InScN2 [P3m1] (under biaxial strain of +2.4% in the (0001) plane) was studied in GW (G₀W₀@PBE), where its calculated E_g^dir equals 1.896 eV.
Within HSE06@PBE, antifluorite Li2S (under biaxial strain of -1.2% in the (111) plane) is found to have a calculated E_g^dir of 5.478 eV.
Within DFT-PBEsol, BeO [Fm-3m] is found to have a calculated E_g^dir of 8.626 eV. Experimentally, BeO (P63mc) has a band gap of 10.6 eV.
zincblende AlAs [F-43m] (uniaxially strained by -3% along [111]) was studied in DFT (LDA), where its calculated E_g^dir equals 1.970 eV. When unstrained AlAs (zinc blende, F-43m) is measured, the smallest direct gap is 3.03 eV (300 K).
Within GW (G₀W₀@PBE), HfO2 [I41/amd] (using the TiO2 cell parameters) is found to have a calculated E_g^dir of 6.551 eV. In the lab, unstrained HfO2 (monoclinic, P21/c) shows a smallest direct gap of 5.61 eV (powder, 300 K, diffuse reflectance).
CuAu-type GaInP2 (ε_biax = +2% in the (001) plane, all other strains zero) was studied in HSE06@PBE, where its calculated E_g^dir equals 1.490 eV. In experiments on unstrained Ga0.5In0.5P (alloy, F-43m), the band gap is 1.98 eV.
Within HSE06@PBE, defect chalcopyrite Ga2ZnSe4 is found to have a calculated E_g^dir of 2.412 eV. As measured, it has a band gap of 2.2 eV (defect chalcopyrite, 298 K, approximate).
Within rev-vdW-DF2, Hf2N2S [P-3m1] (at a pressure of 12 GPa) is found to have a calculated E_g^dir of 1.990 eV.
Within GW (G₀W₀@PBE), zincblende AlSb is found to have a calculated E_g^dir of 2.339 eV. In experiments on it, the smallest direct gap is 2.21 eV (298 K).
Within GW (G₀W₀@PBE), ZnBeS2 [P-4m2] is found to have a calculated E_g^dir of 4.411 eV.
Within DFT-PBE, Bi2O2Se [I4/mmm] (under biaxial strain of +0.75% in the (001) plane) is found to have a calculated E_g^dir of 1.406 eV.
Within optB88-vdW, B3 ZnO (under biaxial strain of +0.75% in the (001) plane) is found to have a calculated E_g^dir of 0.865 eV. When unstrained ZnO (zinc blende, F-43m) is measured, the band gap is 3.27 eV.
Within PBE0@PBE, wurtzite MgSe is found to have a calculated E_g^dir of 4.255 eV. In the lab, MgSe (zinc blende, F-43m) shows a band gap of 4.05 eV (300 K).
B2AsSb [P-4m2] (under biaxial strain of +2.4% in the (001) plane) was studied in DFT-PBE, where its calculated E_g^dir equals 0.700 eV.
Within PBE+D3(BJ), rock-salt MgS [Fm-3m] (+1% biaxial strain in the (001) plane) is found to have a calculated E_g^dir of 3.490 eV.
GeC [R-3m] (uniaxially strained by +1.2% along [0001]) was studied in GFN1-xTB (tight binding), where its calculated E_g^dir equals 1.138 eV.
Within DFT-r2SCAN, LaYO3 [P3m1] (at 6 GPa) is found to have a calculated E_g^dir of 4.883 eV.
Within GW (G₀W₀@PBEsol), alpha-Li2O is found to have a calculated E_g^dir of 7.920 eV.
B1 CaO (at a pressure of 12 GPa) was studied in DFT (LDA), where its calculated E_g^dir equals 3.684 eV. In experiments on CaO (NaCl type, Fm-3m) at ambient pressure, the smallest direct gap is 6.88 eV (single crystal, 2 K, direct gap at X point).
Within HSE06+D3(BJ), 2H-AlN (at a pressure of 3 GPa) is found to have a calculated E_g^dir of 5.675 eV. In the lab, AlN (adamantine, P63mc) at ambient pressure shows a band gap of 6.2 eV (300 K).
Within DFT-HSE06, rocksalt LiBr (at a pressure of 15 GPa) is found to have a calculated E_g^dir of 7.384 eV. In the lab, LiBr (Fm-3m) at ambient pressure shows an optical gap of 7.2 eV (lowest absorption peak).
Within GW (G₀W₀@PBE), rocksalt SrO (under biaxial strain of -3% in the (001) plane) is found to have a calculated E_g^dir of 4.826 eV. When unstrained SrO (NaCl type, Fm-3m) is measured, the smallest direct gap is 5.79 eV (single crystal, 2 K, direct gap at X point).
Within GW (G₀W₀@PBE), AlBP2 [P3m1] (uniaxially strained by +3% along [1-100]) is found to have a calculated E_g^dir of 1.738 eV.
Within HSE06@PBE, Al3SbAs2 [I-4m2] is found to have a calculated E_g^dir of 1.883 eV.
Within DFT-PBEsol, β-cristobalite SiO2 [I-42d] (uniaxially strained by +2% along [001]) is found to have a calculated E_g^dir of 5.728 eV. As measured, unstrained SiO2 (P42/mnm) has an optical gap of 8.75 eV (single crystal, 290 K, optical absorption threshold).
rocksalt PbSe [Fm-3m] (uniaxially strained by +1.5% along [001]) was studied in SCAN, where its calculated E_g^dir equals 0.597 eV. In the lab, unstrained PbSe (rocksalt, Fm-3m) shows a smallest direct gap of 0.29 eV (300 K).
Within HSE06@PBE, CaCN2 [R-3m] is found to have a calculated E_g^dir of 5.590 eV.
2H-SnS2 [P-3m1] (-0.5% biaxial strain in the (0001) plane) was studied in PBE0@PBE, where its calculated E_g^dir equals 3.415 eV. In the lab, unstrained SnS2 (CdI2 type (C6), P-3m1) shows a smallest direct gap of 2.88 eV (direct transition, optical absorption).
Within LAK, TiSiC2 [P3m1] is found to have a calculated E_g^dir of 1.439 eV.
cubic GaAs (under biaxial strain of -4.5% in the (111) plane) was studied in GW (G₀W₀@LDA), where its calculated E_g^dir equals 1.072 eV. As measured, unstrained GaAs (cubic, F-43m) has a band gap of 1.42 eV (direct).
Within PBEsol0, Al2PSb [P-4m2] is found to have a calculated E_g^dir of 1.896 eV.
GePbC2 [P-4m2] was studied in DFT (LDA), where its calculated E_g^dir equals 1.948 eV.